Simulation summary

* trigonal Pb5Bi3Te10 (P-3m1): a learned potential, harmonic, on a structure that the potential relaxed and DFT didn't lowest optical phonon at Γ (negative if imaginary) by a learned potential 13 cm⁻¹, highest phonon at Γ without the LO shift by a learned potential 136 cm⁻¹, lowest phonon among the waves that double the cell (negative if imaginary) by a learned potential 7 cm⁻¹, most imaginary phonon (negative, or 0 if there is none) by a learned potential 0 cm⁻¹, top of the phonon spectrum by a learned potential 137 cm⁻¹, mean phonon frequency by a learned potential 74 cm⁻¹
* rhombohedral LiInSe2 (lithium selenoindate) (R-3m): HSE calculated band gap 1.61 eV [experiment: LiInSe2 (Pna21): band gap = 2.8 eV (295 K, optical absorption)]
* monoclinic NaVO3·H2O (P21): r²SCAN formation energy -1.94 eV/atom
* rhombohedral BiIO6 (R3): HSE calculated band gap 2.34 eV
* rhombohedral InSnF3 (R-3): optB86b-vdW formation energy -2.05 eV/atom
* orthorhombic ScF3 (scandium(III) fluoride) (Pnma): r2SCAN+rVV10 hole self-trapping energy 1.43 eV, depth of the self-trapped hole's level 3.98 eV
* NV⁻ in 3C-SiC (3 side Ge, ε = (−2, −2, +2)%): r2SCAN with broken-symmetry determinants zero-spin state above the triplet 0.23 eV
* tetragonal Ba2NbO4 (I4/mmm): r2SCAN+rVV10 magnetic moment 0.00 μB/atom
* SnSe:Na ([Na] = 10^17.5 cm⁻³, growth temperature 350 °C, anion share 1): VASP (PBEsol with hybrid band edges) (remark: an upper limit) log10 of the compensating charge per cm³ 12
* TlZnP3O9 (P-6c2): r²SCAN formation energy -2.13 eV/atom
* A-site-ordered perovskite BaLaCo2O6 (P4/mmm): r2SCAN+U largest atomic moment 2.70 μB, magnetisation 0.00 T, size of the spin polarisation at Fermi level 0.0 %, lead of parallel spins over the best other order -70 meV per magnetic atom [experiment: saturation moment per atom = 0.3 μB (5 K, SQUID magnetometry)]
* full-Heusler Ru2VGa, (110)-oriented surface: r2SCAN+rVV10 surface energy 2.98 J/m2